LDA gives the (010) surface of HfZrO4 in Pc (10.1 Å film) a calculated energy gap of 3.43 eV.

MACE-MPA-0 (machine-learned potential) predicts that Si<sub>7</sub>P in R-3m (dopants far apart) has a pair interaction energy (negative = attractive) of -0.043 eV.

PBEsol gives GeHf<sub>2</sub>O<sub>6</sub> in C2 a calculated energy gap of 4.07 eV.

PBE predicts that CoPtNi in Imm2 has a net magnetization of 0.94 Bohr magnetons per atom.

PBE+D3(BJ) predicts that ZrAsBr in P3m1 has a C33 of 44.01 GPa, a C44 of 11.62 GPa and a Poisson's ratio from the Hill-averaged bulk and shear moduli of 0.224.

PBEsol gives a neutral O vacancy (site 2 of 2) in ScGe<sub>2</sub>NbO<sub>8</sub> in I-4 (cell size N<sub>atoms</sub> = 24) a maximum host-atom displacement of 0.414 Å.

PBEsol predicts that the Ta<sub>2</sub>NbC<sub>3</sub>(001) surface in I4/mmm (6.7 Å thin film) (remark: doubtful: it includes the strain energy of another functional's geometry) has a surface energy σ of 1.88 J/m².

PBE+D3(BJ) gives a neutral Zn vacancy in Hg<sub>2</sub>ZnTe<sub>3</sub> in C2 (24-atom supercell, referenced to the pure elements) (remark: doubtful: it includes the strain energy of another functional's geometry) a formation energy E<sub>f</sub> of 1.45 eV.

PBE predicts that In<sub>4</sub>AlP<sub>4</sub>Sb in Cm has a shortest interatomic distance of 2.379 Å.

PBE predicts that the WMoN<sub>2</sub>(11-20) surface in P3m1 (7.3 Å thin film) has an electron work function of 4.00 eV.

r2SCAN+D3(BJ) predicts that S on the I site in AgO<sub>4</sub>I in I-42m (1 out of 4) (remark: doubtful) has a substitution energy of -4.55 eV.

LDA predicts that a neutral Ga vacancy (site 2 of 2) in Ga<sub>2</sub>InN<sub>3</sub> in P3m1 (cell size N<sub>atoms</sub> = 24) (remark: doubtful: the moment doesn't fit the electron count, so bands are partly filled on this k-mesh) has a total spin moment m<sub>s</sub> of the cell of 2.835 Bohr magnetons and a maximum spin magnetic moment on a single atom of 0.744 Bohr magnetons.

HSE06@PBE gives the Pb<sub>2</sub>SeTe(11-20) surface in R-3m (9.0 Å thin film) a calculated lowest direct band-gap energy E<sub>dir</sub> of 1.518 eV. In experiments on bulk PbSe0.5Te0.5 (alloy, Fm-3m), the band gap is 0.3 eV (300 K, optical gap).

PBE predicts that the wurtzite GaAs(10-10) surface (7.0 Å thin film) has a VBM depth below vacuum of 5.00 eV. Measurements on GaAs (F-43m) find an ionisation energy of 5.56 eV.

LAK gives Ta<sub>3</sub>Nb<sub>3</sub>P<sub>2</sub>N<sub>4</sub> in P1 (remark: doubtful: so small a gap may close between the k-points) a calculated energy gap of 0.05 eV.

PET-OMat-S (machine-learned potential) predicts that half-Heusler HfNiSi has a bulk modulus of 160 GPa.